Calculated properties

compound	symmetry	system	theory	remark	result	experiment
InTe2Tl3	Cm	-	PBEsol	-	density 8.133 g/cm³; mean distance to the nearest neighbour 3.120 Å; lattice constant a 24.25 Å; lattice constant b 4.485 Å; lattice constant c 7.796 Å; β of the conventional cell 108.7 °	-
Ca2SrZn2	Cmmm	(100) face, slab thickness = 4.4 Å	PBEsol+D3(BJ)	-	work function 2.78 eV	-
C2La3N3Rh2	I4/mmm	oxygen-for-carbon substitution (O(C)), site fraction 1/10	HSE06	doubtful: it includes the strain energy of another functional's geometry	substitution energy -0.18 eV	-
B2 CoFe	Pm-3m	Nb substituting for Co, 1 in 16	PBEsol	-	density of states within about 0.4 eV of the Fermi level 0.939 states/eV per atom; spin polarisation near the Fermi level -57.51 %; net spin moment of the cell 66.9 μB; largest spin moment on one atom 2.721 μB	-
TeP2O6F2	P-3	neutral O interstitial, 33-atom cell, from the pure elements	LDA	doubtful: it includes the strain energy of another functional's geometry	formation energy 1.19 eV	-
Ge4SeTe3	P2/c	(110) face, slab thickness = 10.4 Å	r2SCAN	-	distance between the film's outermost nuclei 9.445 Å; shortest distance between two atoms 2.541 Å	-
GeO8Zr3	I-42m	-	r2SCAN	-	lattice constant a 5.015 Å; lattice constant c 10.49 Å	a = 5.005, c = 10.55 Å (neutron diffraction)
CuRu	P-6m2	(11-20) face, slab thickness = 5.2 Å	r2SCAN	-	surface energy 2.26 J/m2	-
Au3Ag2In	P-6m2	(11-20) surface, 8.9 Å film	PBEsol	-	work function 4.53 eV	-
CaCrO7P2	P-1	neutral calcium vacancy defect (v(Ca)), supercell size: 44 atoms	MVS	not the ground state	net spin moment of the cell 14 μB; largest spin moment on one atom 3.719 μB	-
SrMgSn	Pnma	(100) surface, 8.1 Å film	MACE-MPA-0 (machine-learned potential)	-	surface energy 0.77 J/m2	-
Al4Mn3	I4/mmm	rhenium-for-manganese substitution (Re(Mn)) (8-fold site), site fraction 1/15	r2SCAN+rVV10	-	density of states within about 0.4 eV of the Fermi level 0.482 states/eV per atom; spin polarisation near the Fermi level -23.34 %; net spin moment of the cell 42.74 μB; largest spin moment on one atom 3.492 μB	-
Na2Ni2S4Ti	P-1	-	LDA	-	density of states within about 0.4 eV of the Fermi level 0.618 states/eV per atom	-
CdSe2Sn	P-1	neutral cadmium vacancy defect (v(Cd)) (site 1 of 2), 24-atom supercell, referenced to the pure elements	PBEsol	-	formation energy 0.87 eV	-
Ge2S8SiSn	P-4	-	PBEsol	-	electron effective mass 0.58 m_e	-
AuCa2Pt	P4/mmm	(110) face, slab thickness = 12.4 Å	HSE03	doubtful	work function 2.91 eV	-
In6PAs5	R3	neutral As-on-In antisite (site 4 of 4), 48-atom cell, from the pure elements	HSE06	doubtful: it includes the strain energy of another functional's geometry	formation energy 2.02 eV	-
Sr2Ag3In6	P-62m	(10-10) surface, 7.3 Å film	AM05	doubtful	density of states within about 0.2 eV of the Fermi level 0.382 states/eV per atom	-
Ag3Zr2	P4/nmm	-	mBEEF	doubtful: it includes the strain energy of another functional's geometry	formation energy -0.14 eV/atom	-
Cd6SSe2Te3	Cm	antimony-for-tellurium substitution (Sb(Te)) (site 2 of 3), with 16.7% antimony	r2SCAN+D4	doubtful	net spin moment of the cell 0.333 μB; largest spin moment on one atom 0.097 μB	-
Ca6TaO8	Fm-3m	Sb substituting for Ca, 8.33% Sb	PBEsol	-	density of states within about 0.4 eV of the Fermi level 0.073 states/eV per atom	-
WV2O6	P42/mnm	-	r2SCAN	-	net spin moment of the cell 8 μB; largest spin moment on one atom 1.565 μB	ordered moment 0.9 μB (for V, neutron powder diffraction)
S5SeTe2Zr4	Pm	arsenic-for-sulfur substitution (As(S)) (site 5 of 5), site fraction 1/15	PET-OMAD-S (machine-learned potential)	doubtful: it includes the strain energy of another functional's geometry	substitution energy 2.00 eV	-
Pd2S3	Pmmn	sheet, 2 layers	HSE06+D3	-	cleavage energy 0.25 J/m2	-